As measured, CaTe (Fm-3m) has an optical gap of 4.1 eV. With HSE06, we obtain for rocksalt calcium telluride (Fm-3m, cubic) a computed least direct gap of 3.51 eV and a computed band gap with spin-orbit coupling of 1.98 eV. Calculations on RbHf12B16Bi7 (P3m1) with r2SCAN+rVV10 (remark: the magnetic order is undecided) yield a largest atomic moment of 0.08 μB, a magnetisation of 0.02 T and a size of the spin polarisation at Fermi level of 2 %. With r2SCAN+rVV10, we obtain for SrSnAs2 (I4/mcm, tetragonal) (elements: metals) an energy of the cheapest swap of two unlike atoms of 1.98 eV. With DD-r2SCANH with spin-orbit coupling, we obtain for Rb3TlCu2Nb2O2Te6 (P21, monoclinic) a computed band gap of 2.3 eV. With r2SCAN, we obtain for Pr7Ni29Ru6 (P-6, hexagonal) an energy of formation of -0.2 eV/atom. With the study of doping limits (r2SCAN, against HSE06's band edges), we obtain for NaLa4AgO8 (Pmna, orthorhombic) a p-type doping limit above the valence-band top of 1.09 eV. With r2SCAN, we obtain for Sr11Pb4Ti10O35 (I4, tetragonal) a density of 6.02 g/cm³, an energy above competing phases of 48 meV/atom and a cohesive energy of 6.05 eV/atom. Calculations on CeCo2Si2 (I4/mmm, tetragonal) with r2SCAN yield an energy of formation of -0.7 eV/atom.